First-principles data

Within r2SCAN+SOC, InSiTe₃ in C2/m, monoclinic is found to have a hole mass (harmonic mean over directions) of 0.312 m_e.
lead diselenide (PbSe₂) in I4/mcm, tetragonal (+1.5% uniaxial strain along [100]) was studied in PET-OMAD-S (machine-learned potential) (remark: without LO-TO splitting), where its highest zone-center phonon frequency equals 250 cm⁻¹.
Si₅Sn in P3m1, trigonal was studied in DFT (r2SCAN), where its formation energy equals 0.11 eV per atom.
Within hybrid DFT (HSE06), Nb₂GaAl₃ in R-3m, rhombohedral is found to have a lowest optical phonon at the zone centre (negative if imaginary) of 93.70 cm⁻¹.
Au₃AgZn₄ in R-3m, rhombohedral was studied in hybrid DFT (HSE06), where its volume equals 15.9 Å³ per atom.
TiCu₂Ir in Fm-3m, cubic was studied in DFT (LDA), where its calculated band gap equals 0.00 eV.
SiGeS4 in I41/a was studied in r2SCAN+D3(BJ), where its mean electron effective mass equals 0.39 electron masses.
Within DFT-PBEsol, SrMgS₂O₈ in R-3, rhombohedral (+3% biaxial strain in the (0001) plane, other dimensions held) (remark: without LO-TO splitting) is found to have a highest zone-center phonon frequency of 1139 cm⁻¹.
Within hybrid DFT (HSE06), Ag₂AuSbTe₄ in I-42m, tetragonal is found to have a volume of 32.9 Å³ per atom.
Within DFT (r2SCAN), W₄Si₃Ge₅ in Imm2, orthorhombic (at 10 GPa) is found to have a lattice constant a of 4.572 Å, a lattice constant b of 9.144 Å, a lattice constant c of 7.929 Å, a density of 11.85 g/cm³, a mean distance to the nearest neighbour of 2.597 Å and a shortest distance from Ge to its first shell of neighbours of 2.583 Å.
Within HISS, silica (SiO₂) in P2₁, monoclinic (at 8 GPa) is found to have a calculated smallest direct gap of 8.978 eV. Experiment gives SiO2 (P42/mnm) at ambient pressure an optical gap of 8.75 eV (single crystal, 290 K, optical absorption threshold).
Within TM, TiSTe in P-3m1, trigonal (-4.5% biaxial strain in the (0001) plane) is found to have a calculated band gap of 0.00 eV.